| crystal | symmetry | system | functional | remark | result | measured |
|---|---|---|---|---|---|---|
| alpha-GeSe | Pnma, #62 | - | r2SCAN0 | - | calculated widest DOS gap near the Fermi level EF 2.250 eV; calculated electronic gap between occupied and empty levels 2.250 eV | band gap = 1.16 eV (orthorhombic) |
| ZnMoO4 | P2/c, #13 | point defect W_Mo, substituted fraction x = 1/4 | DD-r2SCANH | - | calculated widest DOS gap near the Fermi level EF 4.143 eV; calculated electronic gap between occupied and empty levels 4.143 eV | undoped ZnMoO4 (wolframite, P2/c): band gap = 3.22 eV |
| CdZn5S3Se3 | Cm, #8 | - | HSE06 | - | calculated widest DOS gap near the Fermi level EF 2.481 eV; calculated electronic gap between occupied and empty levels 2.481 eV | - |
| β-InSe | - | - | r2SCAN+D3(BJ) | - | calculated widest DOS gap near the Fermi level EF 0.909 eV; calculated electronic gap between occupied and empty levels 0.909 eV | band gap = 1.34 eV (12 K, photoluminescence) |
| In2AlAs2Sb | Cm, #8 | - | HSE06 | - | calculated widest DOS gap near the Fermi level EF 0.740 eV; calculated electronic gap between occupied and empty levels 0.740 eV | - |
| GeF2 | P212121 | - | MVS | - | calculated widest DOS gap near the Fermi level EF 4.522 eV; calculated electronic gap between occupied and empty levels 4.522 eV | - |
| ordered ZnS0.5Se0.5 | P1, #1 | point defect Se_S^0 (site 2 of 3), supercell size: 36 atoms | HSE06 | - | calculated widest DOS gap near the Fermi level EF 2.659 eV; calculated electronic gap between occupied and empty levels 2.659 eV | - |
| Pb4Cd3SnSe8 | Pm, #6 | point defect Sn_Pb^0 (site 1 of 4), supercell size: 32 atoms | HSE12s | - | calculated widest DOS gap near the Fermi level EF 0.710 eV; calculated electronic gap between occupied and empty levels 0.710 eV | - |
| ordered Mg0.5Cd0.5SiP2 | I-4, #82 | - | r2SCANh | - | calculated widest DOS gap near the Fermi level EF 2.202 eV; calculated electronic gap between occupied and empty levels 2.202 eV | - |
| PbCd5S2Se4 | Cm, #8 | point defect V_S^0 (3-fold site), supercell size: 36 atoms | SG4 | - | calculated widest DOS gap near the Fermi level EF 0.919 eV; calculated electronic gap between occupied and empty levels 0.919 eV | - |
| Cu2CdGeTe4 | I-42m, #121 | - | HSE06 | doubtful | calculated widest DOS gap near the Fermi level EF 0.634 eV | - |
| wurtzite-stannite MgCu2SiS4 | - | - | TASK | - | calculated widest DOS gap near the Fermi level EF 3.007 eV; calculated electronic gap between occupied and empty levels 3.007 eV | band gap = 3.2 eV (orthorhombic) |